Computed values

Task: estimate the AM05 result for Ca2Ir4InSi3 in P-4m2, No. 115.
Answer: formation energy -0.72 eV/atom

Task: estimate the DFT-HSE06 result for Os3Pd4 in C2/m, No. 12.
Answer: DOS within ~0.2 eV of E_F 0.706 states/eV per atom

Task: estimate the WC result for NaBiS2 in R3m.
Answer: volume 24.0 Å3/atom

Q: What does DFT-r2SCAN give for Au6In2Sn in C2/m, No. 12?
A: The formation energy is -0.12 eV/atom.

Task: estimate the EAM (force field) result for Au4Cu3 in Immm (remark: doubtful: it relaxed to a cell whose proportions differ from the given one's by over 8%).
Answer: G_Hill 34.56 GPa, polycrystalline Young's modulus (Hill) 95.74 GPa, Poisson's ratio (Voigt–Reuss–Hill average) 0.385, polycrystalline longitudinal elastic wave velocity v_l 3.440 km/s, speed of sound (shear waves, polycrystal) 1.487 km/s and Debye temperature from elastic constants 203.5 K

Task: estimate the r2SCAN+rVV10 result for Si9C7 in P3m1, No. 156 (at the lattice parameters of Ge9C7).
Answer: theoretical bandgap 0.00 eV

Task: estimate the DFT-PBEsol result for Li2CAs2 in I4/mmm, No. 139 (remark: doubtful).
Answer: conduction-band effective mass 0.20 m_e

Q: What does DFT-r2SCAN give for Co4ZnGa3 in P4/mmm?
A: The bulk modulus is 198 GPa.

Task: estimate the DFT-PBEsol result for GdPd2Si2 in I4/mmm (-4.5% uniaxial strain along [001]).
Answer: mean ε_trans 2.110 %

Q: What does DD-r2SCANH give for BaCa2InO4F in I4/mcm, No. 140?
A: The theoretical bandgap is 6.03 eV.

Task: estimate the rVV10 result for C50H48N6Se2 in P-1, No. 2 (remark: doubtful).
Answer: reciprocal of the direction-averaged inverse hole effective mass 2.494 m_e

Task: estimate the DFT-PBEsol result for Sc3Zn2In in P4/mmm.
Answer: lattice parameter a 3.309 Å, c 10.52 Å, ρ_calc 5.485 g/cc and mean distance to the closest neighbouring atom 2.888 Å

Q: What does mBEEF give for B19 VPt (pressurized to 5 GPa)?
A: The volume is 13.4 Å3/atom.
Measurements on VPt (P4/mmm) at ambient pressure find a volume of 14.08 Å³/atom (diffraction).

Task: estimate the PBEsol+SOC result for Pd6FeAl2 in Fmmm, No. 69.
Answer: net magnetization 0.42 μB per atom

Task: estimate the MACE-MPA-0 (machine-learned potential) result for GeCO4 in I-4, No. 82.
Answer: G_Hill 26.98 GPa, polycrystalline Young's modulus (Hill) 67.55 GPa, second-order elastic constant C11 102.6 GPa, second-order elastic constant C12 -5.64 GPa, second-order elastic constant C13 38.01 GPa and second-order elastic constant C33 62.22 GPa

Task: estimate the r2SCAN+D3(BJ) result for TaW3Se8 in Pmm2, No. 25 (biaxially strained by -1.6% in the (010) plane).
Answer: lattice parameter a 3.286 Å, length of lattice vector b 13.04 Å, c 5.694 Å, ρ_calc 9.287 g/cc, mean distance to the closest neighbouring atom 2.529 Å and minimum first-shell coordination distance d_min of W 2.521 Å

Q: What does DFT-HSE06 give for Ag8In3Sb in R3m, No. 160 (remark: doubtful: the k-mesh, or the interpolation on it, may be too coarse)?
A: The DOS within ~0.4 eV of E_F is 0.242 states/eV per atom.

Q: What does DFT-PBEsol give for Fe4Ni5 in I4/m, No. 87 (pressurized to 10 GPa)?
A: The relative volume variation is -4.202 %.

Q: What does DFT-HSE06 give for SrCaTi4O10 in P1, No. 1 ((100) in-plane biaxial strain of -3%, no out-of-plane cell relaxation)?
A: The theoretical bandgap is 4.51 eV.

Q: What does r2SCAN+D3(BJ) give for InSeCl7 in P1, No. 1 (pressurized to 1 GPa)?
A: The volume is 26.3 Å3/atom.

Task: estimate the DFT-HSE06 result for Co5Ga4Al in P4/mmm, No. 123 (remark: without LO-TO splitting).
Answer: maximum zone-center phonon frequency (no LO-TO splitting) 393 1/cm

Q: What does WC give for gold in R-3m, No. 166?
A: The DOS within ~0.2 eV of E_F is 0.296 states/eV per atom and the mean Fermi speed is 12.64 10⁵ m/s.

Task: estimate the DFT-PBEsol result for Ti3MoAl2 in Cmmm, No. 65.
Answer: volume 15.6 Å3/atom

Q: What does CAM-B3LYP give for Na2O in P-3m1 (remark: doubtful: it includes the strain energy of another functional's geometry)?
A: The relative energy E_rel (reference: R-3m structure) is 76.94 meV per atom.